Computed values

According to PBE+D3(BJ), monoclinic ordered SnSe1.25S0.75 [Cm, no. 8] has a mean atomic volume of 24.5 A^3/atom.
According to MACE-MPA-0 (machine-learned potential), zircon-type ScPO4 [I41/amd] (+2% biaxial strain in the (001) plane) has a mean atomic volume of 11.2 A^3/atom. Measurements on unstrained ScPO4 (I41/amd) find a volume of 10.50 Å³/atom (diffraction).
According to PET-MAD-S 1.6 (machine-learned potential), AlN (-0.75% biaxial strain in the (0001) plane) has a mean atomic volume of 10.3 A^3/atom. As measured, unstrained AlN (P63mc) has a volume of 10.43 Å³/atom (diffraction).
At the PBE level, trigonal NaLiTa2O4 [P-3m1, no. 164] shows a mean atomic volume of 10.5 A^3/atom.
At the PBE level, orthorhombic Rb2NiTe2 [Immm, no. 71] (+2% uniaxial strain along [010]) shows a mean atomic volume of 35.3 A^3/atom.
According to PET-OMAD-S (machine-learned potential), tetragonal BaPbTi2O6 [P4/mmm, no. 123] (at 10 GPa) has a mean atomic volume of 11.7 A^3/atom.
According to PBEsol, monoclinic Mo3Al8 [C2/m, no. 12] (-2% uniaxial strain along [010]) has a mean atomic volume of 14.7 A^3/atom.
According to PBEsol, monoclinic Rb3Ge3Br2ClI6 [Cm, no. 8] (-0.75% biaxial strain in the (001) plane) has a mean atomic volume of 36.6 A^3/atom.